Simulation summary

[r2SCAN0] NaInZrSe₃ in P2₁/m: calculated minimum direct band gap = 1.867 eV
[DD-r2SCANH+SOC] Ca₄Al₃GaAs₄O₄ in P1: calculated minimum direct band gap = 3.371 eV
[BEEF-vdW] thortveitite-type In2Ge2O7 in C2/m: calculated minimum direct band gap = 1.786 eV; vs measured: band gap = 4.43 eV
[r2SCAN] Cd₂MgSeTe₂ in P3m1: calculated minimum direct band gap = 0.991 eV
[GW (G0W0 from HSE06)] CsK₂Br₃ in Immm, at 6 GPa: calculated minimum direct band gap = 7.467 eV
[HSE06] Ag2CdSiSe3Te in Cm, +3% biaxial strain in the (100) plane: calculated minimum direct band gap = 1.242 eV, strain energy Es = 11.47 meV atom⁻¹, mean biaxial stress (tension positive) = 2.215 GPa
[rVV10] CH2P4 in P1: calculated minimum direct band gap = 1.675 eV
[HSE06+D3(BJ)] Hg2PI2 in P-1: calculated minimum direct band gap = 2.225 eV, hole effective mass (harmonic mean over directions) = 0.883 m0, G_VRH = 10.59 GPa, isotropic Young's modulus in the Voigt–Reuss–Hill (VRH) scheme = 26.85 GPa, Poisson's ratio (Voigt–Reuss–Hill average) = 0.267, aggregate compressional wave velocity VP = 2.129 km s⁻¹
[AM05] MgZn4Se2Te3 in R3m, -1% uniaxial strain along [1-100]: calculated minimum direct band gap = 0.581 eV
[r2SCAN] HfZr₃O₈ in P2/m: calculated minimum direct band gap = 4.189 eV
[HSE06] SrCaHf₂O₆ in Pmc2₁: calculated minimum direct band gap = 6.000 eV
[HSE06] BaCaIn₂Al₂Te₈ in P422, -3% biaxial strain in the (001) plane: calculated minimum direct band gap = 1.605 eV
[HSE06] Li2AlCoO4 in P2/m: calculated minimum direct band gap = 4.434 eV
[HSE06] CaP in P6̄m2: calculated minimum direct band gap = 1.773 eV
[TM] KInO₂ in Pna2₁: calculated minimum direct band gap = 1.835 eV
[SCAN+rVV10] Sr₂AlNbO₆ in P4/mmm: calculated minimum direct band gap = 1.413 eV
[HSE06] macedonite (PbTiO₃), -2.4% uniaxial strain along [100]: calculated minimum direct band gap = 3.803 eV
[HSE06+D3] F in I4/m (remark: doubtful: two programs disagree under rVV10): calculated minimum direct band gap = 6.670 eV
[GW (G0W0 from r2SCAN)] Ga2O3 in Pbcn, +1% uniaxial strain along [001]: calculated minimum direct band gap = 4.741 eV; vs measured: unstrained Ga2O3 (β, C2/m): smallest direct gap = 4.9 eV (ARPES)
[HSE06+D3(BJ)] Zr₂Sn₂PtS₁₀ in P3̄m1, at 0.5 GPa: calculated minimum direct band gap = 1.814 eV
[B1WC] SnZnS₂ in C2: calculated minimum direct band gap = 2.106 eV
[HSE06+D3(BJ)] Te₄Sb₃AsBr₄ in Cm, on the lattice of Te4Sb3AsI4: calculated minimum direct band gap = 1.160 eV
[rSCAN] SrZrO₂Te in P4mm: calculated minimum direct band gap = 2.051 eV
[SCAN0] wurtzite InAs, -1.6% uniaxial strain along [0001]: calculated minimum direct band gap = 1.419 eV; vs measured: InAs (wurtzite, P63mc): band gap = 0.48 eV (nanostructure, 10 K, polarized photocurrent spectroscopy)
[DSH] CdZn₂In₂O₆ in R3m, -3% biaxial strain in the (11-20) plane: calculated minimum direct band gap = 3.092 eV
[PBEsol] YGaAl2N4 in Pmm2: calculated minimum direct band gap = 2.492 eV
[HSE06] HgGa₂Se₄ in P4̄2m: calculated minimum direct band gap = 1.588 eV; vs measured: HgGa2Se4 (thiogallate, I-4): smallest direct gap = 1.95 eV (300 K, optical)
[DD-RSH-CAM] SrCaAg₄S₄ in C2/m: calculated minimum direct band gap = 2.226 eV
[LDA] hexagonal InGaO3 in P63/mmc: calculated minimum direct band gap = 1.738 eV; vs measured: InGaO3 (β-Ga2O3 type, C2/m): band gap = 3.3 eV (approximate)
[r2SCAN] SrAl₂S₄ in I422: calculated minimum direct band gap = 4.428 eV
[HISS] Cu₄ZrS₄ in I4̄2m, +0.8% biaxial strain in the (110) plane: calculated minimum direct band gap = 3.351 eV
[TPSSh] Ga₂AlAsS₃ in Cm: calculated minimum direct band gap = 1.762 eV